1. GeMoSi (C2/m): DFT-PBEsol unit-cell edge length a 8.632 Å, b 3.245 Å, cell parameter along the c axis 6.506 Å, mass per unit volume 7.736 g/cm^3, average nearest-neighbor distance 2.604 Å, interaxial angle β in the conventional cell 112.1 °
2. GeSeSn2Te2 (P3m1), Bi_Te (6-fold site), 1 in 8: DFT-r2SCAN unit-cell edge length a 4.263 Å, cell parameter along the c axis 11.28 Å, average nearest-neighbor distance at the 6-coordinate dopant site 3.158 Å, per-atom volume change ΔV/V0 -0.607 %
3. AsCuSiZr (P4/nmm), Sn_As, 1 in 8: DFT-r2SCAN unit-cell edge length a 3.680 Å, cell parameter along the c axis 9.682 Å, average nearest-neighbor distance at the 8-coordinate dopant site 2.722 Å, per-atom volume change ΔV/V0 1.301 %
4. C2SiTa (P63mc), N_C (next to 3 Si and 1 Ta), 6.25% N: DFT-PBEsol unit-cell edge length a 3.172 Å, cell parameter along the c axis 11.12 Å, average nearest-neighbor distance at the 4-coordinate dopant site 1.993 Å, per-atom volume change ΔV/V0 -0.564 %
5. FeGe2Mo (P21): DFT-PBE unit-cell edge length a 4.891 Å, b 4.846 Å, cell parameter along the c axis 4.906 Å, mass per unit volume 8.485 g/cm^3, average nearest-neighbor distance 2.458 Å, interaxial angle β in the conventional cell 90.33 °
6. C5Si4Sn (P3m1): DFT-PBEsol unit-cell edge length a 3.175 Å, cell parameter along the c axis 13.06 Å
7. Y2PdNiBi2 (R3m), Co substituting for Ni, 1 in 4: DFT-r2SCAN unit-cell edge length a 4.641 Å, cell parameter along the c axis 22.83 Å, average nearest-neighbor distance at the 8-coordinate dopant site 2.794 Å, per-atom volume change ΔV/V0 -0.110 %
8. GeNi2Si (P21/m): DFT-PBEsol unit-cell edge length a 5.180 Å, b 3.415 Å, cell parameter along the c axis 5.642 Å, mass per unit volume 7.257 g/cm^3, average nearest-neighbor distance 2.291 Å, interaxial angle β in the conventional cell 90.07 °
9. AgClInP (Cm), Mg_In, under +4.5% of biaxial strain in the (10-10) plane (on the ordered crystal's own axes), 25% Mg: DFT-PBE unit-cell edge length a 6.863 Å, b 4.401 Å, cell parameter along the c axis 7.405 Å, average nearest-neighbor distance at the 4-coordinate dopant site 2.542 Å, per-atom volume change ΔV/V0 -4.116 %
10. orthorhombic ruthenium diboride, Pd_Ru, 1 in 16: DFT-PBEsol unit-cell edge length a 2.855 Å, b 4.632 Å, cell parameter along the c axis 4.028 Å, average nearest-neighbor distance at the 8-coordinate dopant site 2.224 Å, per-atom volume change ΔV/V0 0.457 %
11. C4HfNb2Ta (P4mm): DFT-r2SCAN unit-cell edge length a 3.194 Å, cell parameter along the c axis 9.018 Å
12. CdSeSn2Te2 (P3m1), As_Se, 1 in 4: DFT-r2SCAN unit-cell edge length a 4.342 Å, cell parameter along the c axis 10.62 Å, average nearest-neighbor distance at the 6-coordinate dopant site 2.894 Å, per-atom volume change ΔV/V0 -1.324 %
13. Al3GaP4 (P1): DFT-r2SCAN unit-cell edge length a 3.867 Å, b 6.695 Å, cell parameter along the c axis 6.696 Å
14. Ca6NPb2Se (Fm-3m), P_Se, 1 in 4: DFT-PBEsol unit-cell edge length a 10.26 Å, average nearest-neighbor distance at the 6-coordinate dopant site 2.697 Å, per-atom volume change ΔV/V0 -0.159 %
15. Bi4GeSnTe8 (Cm): PBE+D3(BJ) unit-cell edge length a 27.64 Å, b 4.355 Å, cell parameter along the c axis 7.547 Å, mass per unit volume 7.519 g/cm^3, average nearest-neighbor distance 3.028 Å, interaxial angle β in the conventional cell 95.24 °
16. CdCu2 (I4/mmm): DFT-PBE unit-cell edge length a 3.076 Å, cell parameter along the c axis 9.431 Å, mass per unit volume 8.915 g/cm^3, average nearest-neighbor distance 2.601 Å, minimum nearest-neighbour distance 2.512 Å; vs lab value: CdCu2 (P63/mmc): density 9.01 g/cm³
17. BeZnO2 (I-42d), Ag substituting for Zn, 1 in 10: DFT-PBE unit-cell edge length a 4.345 Å, cell parameter along the c axis 7.958 Å, average nearest-neighbor distance at the 4-coordinate dopant site 2.175 Å, per-atom volume change ΔV/V0 1.370 %
18. AlAs3Ga2 (I-4m2), Ge_Al, 1 in 5: DFT-PBE unit-cell edge length a 4.087 Å, cell parameter along the c axis 17.36 Å, average nearest-neighbor distance at the 4-coordinate dopant site 2.531 Å, per-atom volume change ΔV/V0 1.313 %
19. AlHSiSr (P3m1): DFT-r2SCAN unit-cell edge length a 4.217 Å, cell parameter along the c axis 4.971 Å, mass per unit volume 3.116 g/cm^3, average nearest-neighbor distance 2.112 Å, mean Al NN distance 1.736 Å; vs lab value: a = 4.214, c = 4.952 Å (powder)
20. Ge3Si (P3m1), Al_Si (site 1 of 2), 1 in 8: DFT-PBE unit-cell edge length a 4.017 Å, cell parameter along the c axis 13.22 Å, average nearest-neighbor distance at the 4-coordinate dopant site 2.469 Å, per-atom volume change ΔV/V0 0.679 %
21. SiO2 (silica) (C2): DFT-r2SCAN unit-cell edge length a 6.842 Å, b 7.628 Å, cell parameter along the c axis 6.760 Å, interaxial angle β in the conventional cell 103.0 °
22. rutile germanium dioxide, N_O, 1 in 16: DFT-PBE unit-cell edge length a 4.501 Å, cell parameter along the c axis 2.921 Å, average nearest-neighbor distance at the 3-coordinate dopant site 1.942 Å, per-atom volume change ΔV/V0 0.866 %
23. SnSi7C8 (Cm): DFT-r2SCAN unit-cell edge length a 21.28 Å, b 3.136 Å, cell parameter along the c axis 5.441 Å
24. rutile hafnium oxide, N_O, 12.5% N: DFT-PBEsol unit-cell edge length a 4.862 Å, cell parameter along the c axis 3.219 Å, average nearest-neighbor distance at the 3-coordinate dopant site 2.145 Å, per-atom volume change ΔV/V0 1.610 %
25. AlCCrTa (P-3m1): DFT-r2SCAN unit-cell edge length a 2.979 Å, cell parameter along the c axis 13.20 Å
26. Ge2Pt3Zn3 (Pm): DFT-PBEsol unit-cell edge length a 5.444 Å, b 3.967 Å, cell parameter along the c axis 5.778 Å, interaxial angle β in the conventional cell 90.79 °
27. Cl2F6RuV (Fm-3m), Fe_Ru, 1 in 4: DFT-PBE (remark: doubtful: the cells may be in different spin or electronic states, so their differences needn't come from the stated change) unit-cell edge length a 8.059 Å, average nearest-neighbor distance at the 6-coordinate dopant site 2.216 Å, per-atom volume change ΔV/V0 1.727 %
28. CGeSi2 (Cm), Sb_Ge (site 3 of 4), 1 in 8: DFT-PBE unit-cell edge length a 13.37 Å, b 3.489 Å, cell parameter along the c axis 12.09 Å, average nearest-neighbor distance at the 4-coordinate dopant site 2.519 Å, per-atom volume change ΔV/V0 1.714 %
29. LuO7ScSi2 (C2): DFT-r2SCAN unit-cell edge length a 6.642 Å, b 8.641 Å, cell parameter along the c axis 4.694 Å
30. As4GaIn3 (R3m), Te_As (site 4 of 4), 1 in 16: DFT-r2SCAN unit-cell edge length a 4.275 Å, cell parameter along the c axis 42.06 Å, average nearest-neighbor distance at the 4-coordinate dopant site 2.820 Å, per-atom volume change ΔV/V0 2.454 %
31. MoSe4Ti (P-6m2), As_Se (next to 3 Mo), 6.25% As: PBE+D3(BJ) unit-cell edge length a 3.367 Å, cell parameter along the c axis 12.31 Å, average nearest-neighbor distance at the 3-coordinate dopant site 2.544 Å, per-atom volume change ΔV/V0 -0.695 %
32. monoclinic zirconia, Ta_Zr, 25% Ta: DFT-PBE unit-cell edge length a 5.151 Å, b 5.192 Å, cell parameter along the c axis 5.365 Å, average nearest-neighbor distance at the 7-coordinate dopant site 2.106 Å, per-atom volume change ΔV/V0 -2.275 %